Calculated properties

rhombohedral barium metatitanate in R3m | rigid-ion Morse (force field) (remark: doubtful) | mean atomic volume: 13 A^3/atom; vs lab value: volume 12.84 Å³/atom (diffraction)
CrBO3 in R-3c, N substituting for O, 1 in 24 | r2SCAN | net magnetic moment of the simulation cell (spin only): 23 Bohr magnetons | maximum site-projected spin moment: 2.900 Bohr magnetons
NdAu2Si2 in I4/mmm | MACE-MPA-0 (machine-learned potential) (remark: not the ground state) | mean atomic volume: 19 A^3/atom; vs lab value: volume 18.63 Å³/atom (diffraction)
InGaO3(0001) in R-3, 9.5 Å film | PBE0@PBE | calculated E_g: 3.9 eV; vs lab value: bulk InGaO3 (β-Ga2O3 type, C2/m): band gap 3.3 eV (approximate)
Hf3SSe5 in P3m1, neutral H interstitial, 36-atom cell, from the pure elements | PBE (remark: doubtful: it includes the strain energy of another functional's geometry) | formation energy E_f: 1.0 eV
HfZr2CN2 in Cmcm | PET-MAD-S 1.6 (machine-learned potential) | mean atomic volume: 12 A^3/atom
Bi2Sb2S3Te3 in Cm | PET-OMAD-S+D3(BJ) (machine-learned potential) | mean atomic volume: 26 A^3/atom
Sn2Ge2C in Cm | PET-MAD-S 1.6 (machine-learned potential) | ΔE_f: 0.5 eV/atom
Ca3PbF8 in P4/mmm, Bi replacing Pb, 1 in 4 | HSE03 (remark: doubtful) | net magnetic moment of the simulation cell (spin only): 1 Bohr magnetons | maximum site-projected spin moment: 0.168 Bohr magnetons
Mg6CdZnSe8 in Cmmm | LDA | unit-cell parameter a: 7.645 Å | b-axis lattice constant: 21.66 Å | lattice constant c: 3.812 Å
Sr3CrN3(0001) in P6_3/m, 10.4 Å film | r2SCAN | electron affinity χ: 2.1 eV
ordered KCl0.6Br0.4 in Immm | PBEsol (remark: doubtful) | directionally averaged hole effective mass (harmonic mean): 1.833 m_0
B2 rhodium aluminide in Pm-3m | PBEsol (remark: doubtful: it includes the strain energy of another functional's geometry) | ΔE_f: -1.1 eV/atom; vs lab value: formation enthalpy -212.7 kJ/mol (powder, direct synthesis calorimetry)
NaLaHf2O6 in Imm2 | PBEsol (remark: doubtful) | directionally averaged hole effective mass (harmonic mean): 1.671 m_0
strontium dichloride, (010)-oriented slab, about 13 Å thick, with F for the outermost Cl | PBE | electron affinity χ: 1.5 eV
C15 HfFe2, neutral Hf vacancy, 24-atom cell | PBEsol | DOS near E_F (about ±0.4 eV): 0.927 states/eV per atom | spin polarization near E_F: -4.72 % | net magnetic moment of the simulation cell (spin only): 24.48 Bohr magnetons | maximum site-projected spin moment: 1.942 Bohr magnetons